crystal  space group  case  functional  remark  result  observed
MoReS4  R3m  -  rev-vdW-DF2  doubtful: the average over energy may be far from the value at the Fermi level itself, and can even change the other way  N(E) within ~0.2 eV of EF 0.677 states/eV per atom  -
Ga2Al4PAs5  Cm  -  MACE-MPA-0 (machine-learned potential)  -  E_form -0.46 eV per atom  -
SiC  C2  -  PET-OMat-S (machine-learned potential)  -  E_form 0.45 eV per atom  SiC (3C, F-43m): formation enthalpy -62.7 kJ/mol (298 K)
V2SiGe  Pmmm  -  PET-OMat-S (machine-learned potential)  -  atomic volume 13.7 A^3/atom  -
L12-ordered NiPt3  -  -3.6% biaxial strain in the (110) plane  PBE  doubtful  total energy per atom referenced to zero strain 38.29 meV/atom; ⟨σ∥⟩ (tension positive) -10.22 GPa  -
CuNi2I6  -  two-dimensional crystal  PBE  doubtful  net spin moment 0.40 μB/atom  -
Sr2Hg2CTe  P-6  at 0.5 GPa  BLYP  -  calculated Eg 0.00 eV  -
Ca2Cd2SbAsI2  Fmm2  -  PBE  -  calculated Eg 1.13 eV  -
B1 AlAs  -  -  r2SCAN  -  atomic volume 18.2 A^3/atom  AlAs (F-43m): volume 22.67 Å³/atom (diffraction)
KSr2AsI2  P-6m2  -  GW (G₀W₀@PBE)  -  calculated Eg 1.81 eV  -
PbTi2NbO6  R32  -  PBE  -  atomic volume 12.0 A^3/atom  -
Ni3Fe  Fm-3m  -  AM05  -  E_form 0.03 eV per atom  -
Be2Cd2SeTe3  C2  -  PBEsol  -  softest optical mode frequency at q = 0 (negative if unstable) 49.10 cm⁻¹; mean clamped-ion dielectric constant 8.109; static refractive index n(0) averaged over directions 2.848  -
Hf4CN3  Pm-3m  at 7.5 GPa  RPBE  -  atomic volume 11.7 A^3/atom  -
NbFeSb  F-43m  +6.75% shear strain between [001] and [110]  r2SCAN  -  total energy per atom referenced to zero strain 17.84 meV/atom; shear stress 4.887 GPa  -
ZrSSe  P-3m1  -  GFN1-xTB (tight binding)  doubtful: it relaxed to a cell whose proportions differ from the given one's by over 8%  atomic volume 22.5 A^3/atom  -
Ni2GaBi  Pmc2_1  +1.2% uniaxial strain along [001]  PBEsol  -  atomic volume 15.9 A^3/atom  -
CsCl-type VMn  -  -  LDA  -  K0 283 GPa  -
zinc-blende CdS  -  -3% biaxial strain in the (111) plane  PBE  without LO-TO splitting  highest-frequency Γ mode without LO–TO splitting 233 cm⁻¹  CdS (F-43m): highest zone-centre phonon 246 cm⁻¹ (film, 4.1 nm, 100 K, in situ resonant Raman)
Li2SnN2  P-3m1  +2.25% shear strain between [0001] and [1-100]  PBEsol  -  mean distance to the closest neighbouring atom 2.083 Å; minimum first-shell coordination distance d_min of Sn 2.241 Å; d_max from Sn to its first coordination shell 2.265 Å  -
GaAs  Fm-3m  on the lattice of InAs  MACE-MPA-0 (machine-learned potential)  -  K0 22 GPa  unstrained GaAs (cubic, F-43m): bulk modulus 75 GPa
HgZnCl4  -  two-dimensional crystal, +3% uniaxial strain in its plane, at right angles to a shortest lattice vector, other dimensions held  PBE  -  total energy per atom referenced to zero strain 2.772 meV/atom; uniaxial stress (tension positive) 0.750 N/m  -
Hf  P6/mmm  -  PBEsol  -  volumetric mass density 13.78 g/cc; mean distance to the closest neighbouring atom 2.919 Å; lattice parameter a 4.930 Å; lattice constant c 3.065 Å; d_avg (Hf site to first-shell neighbours) 3.140 Å  Hf (hexagonal, P63/mmc): density 13.31 g/cm³ (298 K)
SiPBr  Ima2  -  PBE+D3(BJ)  -  d_max from P to its first coordination shell 2.155 Å  -
La2NiAlO6  P4/mmm  -  revPBE  doubtful  maximum local spin moment 0.341 μB  -
FeCo3PtNi3  P4mm  +2% uniaxial strain along [001], other dimensions held  PBE  -  N(E) within ~0.2 eV of EF 1.065 states/eV per atom; spin polarization around the Fermi energy -67.05 %; maximum local spin moment 2.811 μB; total energy per atom referenced to zero strain 3.823 meV/atom; uniaxial stress (tension positive) 5.383 GPa  -
MnSbTe3  C2/m  -  PBE  -  net spin moment 0.00 μB/atom  -
K2SeO  P6_3mc  -  LDA  -  volumetric mass density 3.216 g/cc; mean distance to the closest neighbouring atom 2.340 Å; lattice parameter a 4.618 Å; d_avg (K site to first-shell neighbours) 3.002 Å  -
PdPt3Ge2Si2  Pm  -  PBE  -  N(E) within ~0.2 eV of EF 0.264 states/eV per atom  -
In3Ga5Te3Se5  P3m1  +0.8% biaxial strain in the (11-20) plane  PBE+D3(BJ)  -  lattice parameter a 3.999 Å; lattice constant c 33.18 Å; volumetric mass density 5.346 g/cc; mean distance to the closest neighbouring atom 2.592 Å; minimum first-shell coordination distance d_min of Se 2.539 Å; d_max from Se to its first coordination shell 2.658 Å  -
GaAlO3  R3m  on the lattice of InAlO3  MACE-MPA-0 (machine-learned potential)  -  softest optical mode frequency at q = 0 (negative if unstable) 89.79 cm⁻¹  -
cubic perovskite CsCaF3  -  -2% biaxial strain in the (001) plane  PBE0@PBE  -  calculated direct band gap 10.36 eV  -